Calculated properties

FeNi3Si2O8 [Pmc21] / PBE+U / volume: 10.7 Å³/atom
PbSn [F-43m] / MS2 / volume: 37.8 Å³/atom
TaBiO4 [Cmcm] / DFT-LDA / volume: 13.7 Å³/atom; vs experimental value: TaBiO4 (Pnna): volume 13.72 Å³/atom (diffraction)
ZrGeO4 (zirconium germanate) [I-4m2] / rigid-ion Morse (force field) (remark: doubtful: it relaxed to a cell whose proportions differ from the given one's by over 8%) / volume: 12.3 Å³/atom; vs experimental value: ZrGeO4 (I41/a): volume 10.41 Å³/atom (diffraction)
Sn5Si3 [P1], biaxially strained by -1.6% in the (001) plane / DFT (PBEsol) / volume: 25.1 Å³/atom
Sr3ZrTi2O9 [P-3m1], -1.5% uniaxial strain parallel to [0001] / DFT-LDA / volume: 12.2 Å³/atom
CuAu-ordered Ga2AsP, biaxially strained by -3% in the (001) plane / GFN1-xTB (tight binding) / volume: 22.4 Å³/atom
Ta2Ru2IrCo3 [C2/m], -0.75% biaxial strain in the (001) plane / DFT (PBEsol) / volume: 13.0 Å³/atom
AlB3N4 [Pmm2] / GFN1-xTB (tight binding) (remark: doubtful: it relaxed to a cell whose proportions differ from the given one's by over 8%) / volume: 11.5 Å³/atom
GeHf3C3Sn [P3m1], at 6 GPa / PET-OMat-S (machine-learned potential) / volume: 17.2 Å³/atom
Ge2Si3 [R3m] / GFN1-xTB (tight binding) / volume: 22.8 Å³/atom
Cr3InN4 [Pm-3m] / DFT (PBE) (remark: not the ground state) / volume: 10.3 Å³/atom
SnHfO3 [R-3], biaxially strained by +1.5% in the (0001) plane / r²SCAN+rVV10 / volume: 17.1 Å³/atom
PbZrO3 (PZO) [Amm2], biaxially strained by +0.8% in the (010) plane / DFT (PBEsol) / volume: 14.6 Å³/atom; vs experimental value: unstrained PbZrO3 (Amm2): volume 14.36 Å³/atom (diffraction)
tetragonal calcium titanate perovskite, -1% uniaxial strain parallel to [110] / rigid-ion Morse (force field) / volume: 11.2 Å³/atom; vs experimental value: unstrained CaTiO3 (I4/mcm): volume 11.76 Å³/atom (298 K, diffraction)
half-Heusler MgAuSn [F-43m] / DFT (PBEsol) / volume: 22.4 Å³/atom; vs experimental value: volume 21.95 Å³/atom (diffraction)